Crystal  Symmetry  Functional  Volume per atom [Å³ per atom]  experimental value
Ba₂InGe₃  Cm  DFT-r2SCAN  29.9  -
Y₄Co₃Cu  Pmm2  DFT-r2SCAN  21.1  -
C15H10N2S  P-1  r2SCAN+rVV10  10.3  -
LiAuI2  R-3m  r2SCAN+rVV10  32.9  -
Co₂NiRh  I4/mmm  DFT-r2SCAN  11.8  -
YBiSiO₅  Pbca  DFT-r2SCAN  13.3  -
GdMg3  Fm-3m  DFT-r2SCAN  24.6  volume = 24.41 Å³/atom (diffraction)
praseodymium cuprate  Cmce  r2SCAN+U  13.4  Pr2CuO4 (I4/mmm): volume = 13.69 Å³/atom (diffraction)
BaIrSb₂  R3̄m  r2SCAN+rVV10  26.9  -
Ca₂CeHfAs₄  P2/m  DFT-r2SCAN  24.7  -
Rb2KCdBr5  I4/mcm  r2SCAN+rVV10  34.4  -
BaMnO2Se  Cmcm  DFT-r2SCAN  20.7  -
SrSnSi  C2/m  DFT-r2SCAN  28.4  -
KYP₂Se₆  P2₁2₁2₁  r2SCAN+rVV10  26.9  -
Cs₂U(BO₃)₂  R3̄m  r2SCAN+U  16.9  -
Cu₁₅AuAl₄  P4/mmm  DFT-r2SCAN  12.3  -